Calculated properties

As measured, FeB (Pnma) has a bulk modulus of 248 GPa (powder, X-ray diffraction in a diamond anvil cell to 24 GPa). According to AM05, β-iron monoboride has a bulk modulus B of 321 GPa.

According to AM05, Reuss's bound, as under hydrostatic pressure, NaCaB5O6(OH)6·5H2O (space group P-1) has a bulk modulus B of 35 GPa.